First-principles data

crystal & symmetry & case & functional & remark & result & experimental value \\
\hline
TiNbAu & P4/nmm & - & MS1 & - & density of states within about 0.2 eV of the Fermi level 0.842 states/eV per atom & - \\
YScInN3 & P3m1 & -1.5% biaxial strain in the (10-10) plane & r²SCAN & - & energy relative to the unstrained cell 7.550 meV/atom; mean in-plane stress, positive in tension -6.163 GPa & - \\
FeZr2 & I4/mcm & - & GGA-PBEsol & - & density 7.346 g/cm³; mean distance to the nearest neighbour 2.673 Å; lattice constant a 6.178 Å; lattice constant c 5.645 Å; mean distance from the Zr site to its 15 nearest neighbours 3.145 Å & a = 6.369, c = 5.591 Å (powder X-ray diffraction) \\
cubic Ag$_{3}$CrS$_{4}$ & P-43m, #215 & keeping the CrAg$_{3}$Se$_{4}$ lattice & MS2 & - & net magnetic moment 0.2 μB per atom & - \\
ScAu2Sn & P4/mmm & - & PET-OMat-S (machine-learned potential) & - & lowest optical phonon at the zone centre (negative if imaginary) 26.12 cm⁻¹ & - \\
wurtzite BeS & - & ε$_{biax}$ = +1.5% in the (11-20) plane & SevenNet-l3i5+D3(BJ) (machine-learned potential) & without LO-TO splitting & highest zone-center phonon frequency 581 cm⁻¹ & - \\
wurtzite MgTe & P63mc & - & B3LYP & - & calculated band gap 3.8 eV & band gap = 3.49 eV (β, wurtzite, direct) \\
triclinic Al$_{2}$CdSe$_{6}$Zn$_{2}$ & P1, #1 & - & DFT-LDA & doubtful: it includes the strain energy of another functional's geometry & energy of mixing from Zn3Al2Se6 and Cd3Al2Se6 in the R3 structure 0.892 meV/atom & - \\
OsCu5 & Cmmm & - & MACE-MPA-0 (machine-learned potential) & - & shear modulus (Hill average) 54.51 GPa; Young's modulus (Hill average) 147.3 GPa; Poisson's ratio (Hill average) 0.352; longitudinal speed of sound in a polycrystal 4.590 km/s; transverse speed of sound in a polycrystal 2.196 km/s; elastic Debye temperature 317.3 K & - \\
rhombohedral Al$_{2}$AsP & R-3m, #166 & - & GFN1-xTB (tight binding) & - & bulk modulus 88 GPa & - \\
3R-MoSe$_{2}$ & - & - & GFN1-xTB (tight binding) & doubtful: it relaxed to a cell whose proportions differ from the given one's by over 8%; without LO-TO splitting & highest zone-center phonon frequency 290 cm⁻¹ & MoSe2 (2H, P63/mmc): highest zone-centre phonon = 353 cm⁻¹ (few layers, film, 2 layers, 300 K, confocal Raman) \\
rhombohedral O$_{3}$PbTi & R3m, #160 & keeping the PbHfO$_{3}$ lattice & HSE12s & - & calculated smallest direct gap 4.166 eV & - \\
orthorhombic Ge$_{5}$La & Immm, #71 & ε$_{biax}$ = +2.25% in the (100) plane & r2SCAN+SOC & - & calculated band gap 0.0 eV & unstrained Ge5La (Immm): band gap = 0 eV (a metal, no gap) \\
rhombohedral LiTe$_{2}$Y & R3m, #160 & - & HSE06+D3(BJ) & without LO-TO splitting & highest zone-center phonon frequency 324 cm⁻¹ & - \\
monoclinic Ag$_{2}$IrLa$_{4}$Ru & Pm, #6 & - & HISS & - & calculated band gap 0.0 eV & - \\
trigonal HfSSe & P3m1, #156 & ε$_{biax}$ = -1.6% in the (0001) plane & r2SCAN+D3(BJ) & - & calculated band gap 0.4 eV & - \\
tetragonal AlCuV$_{2}$ & P4/mmm, #123 & - & revTPSS & - & calculated band gap 0.0 eV & - \\
rhombohedral AgKN$_{2}$S$_{6}$ & R3m, #160 & - & r2SCAN+SOC & - & formation energy 0.3 eV per atom & - \\
SnSc2Se4 & R-3m & - & rVV10 & without LO-TO splitting & highest zone-center phonon frequency 260 cm⁻¹ & - \\
orthorhombic GaNbO$_{4}$ & P2$_{1}$2$_{1}$2, #18 & - & DD-r2SCANH & - & calculated smallest direct gap 4.324 eV & - \\
trigonal Mo$_{2}$SSe$_{2}$Te & P3m1, #156 & - & r2SCAN+rVV10 & - & density 6.680 g/cm³; mean distance to the nearest neighbour 2.532 Å; lattice constant a 3.336 Å; lattice constant c 13.14 Å; mean distance from the Mo site to its 6 nearest neighbours 2.563 Å & - \\
rhombohedral NiRuSn$_{4}$ & R-3m, #166 & - & HSE & - & density of states within about 0.2 eV of the Fermi level 0.358 states/eV per atom & - \\
rhombohedral Br$_{6}$SrTh & R-3, #148 & +2% biaxial (0001) strain at constant perpendicular cell length & B1WC & - & calculated smallest direct gap 5.553 eV & - \\
CaPdBi2O6 & R3 & - & r²SCAN & - & volume 14 Å³ per atom & - \\